Computed values

| Compound | Space group | measured | Method | Atomic volume [Å^3/atom] |
|---|---|---|---|---|
| Nb3NiAl2N | Fd-3m | - | r²SCAN | 13.8 |
| Ga1 Pt1 Tm1 | Pnma, No. 62 | - | r²SCAN | 18.7 |
| La3CuZn | Cmcm | - | r²SCAN | 27.9 |
| FeNbO4 | Pnc2 | FeNbO4 (P2/c): volume 10.82 Å³/atom (diffraction) | r2SCAN+U | 10.9 |
| S3 Zr2 | P2$_1$/m, No. 11 | - | r²SCAN | 21.3 |
| Ag1 Al3 Ga7 | P3m1, No. 156 | - | r²SCAN | 17.9 |
| In2 Nb1 Ti5 | I4/mmm, No. 139 | - | r²SCAN | 18.4 |
| In1 Li2 O4 Sc1 | P2/m, No. 10 | - | r²SCAN | 10.5 |
| Co6 Ta1 Zn5 | Cmmm, No. 65 | - | r²SCAN | 12.2 |
| Al1 Co1 Mn1 O4 | P4$_1$22, No. 91 | - | r2SCAN+U | 10.1 |
| Bi2 Mo1 Ti8 | C2/m, No. 12 | - | r²SCAN | 18.6 |
| C40H28O2P2 | P-1 | - | r2SCAN+rVV10 | 10.0 |